Calculated properties

When an ultrathin sheet of InTe (space group P6_3/mmc, hexagonal) (2-layer) is calculated with PW91, the calculated E_g (direct) is 1.061 eV. When InTe (P63/mmc) is measured, the band gap is 1.8 eV (film, 2 layers, scanning tunnelling spectroscopy).

When B20 RuSi is calculated with DFT (PBE), the calculated E_g (direct) is 0.317 eV. Experiment gives it a band gap of 0.31 eV (activated resistivity).

When an ultrathin sheet of WMoS3Se (space group Cm, monoclinic) (1-layer slab) is calculated with HSE06@PBE, the calculated E_g (direct) is 2.349 eV.

When BiSbTe3 (space group C2/m) is calculated with DFT-LDA, the calculated E_g (direct) is 0.187 eV.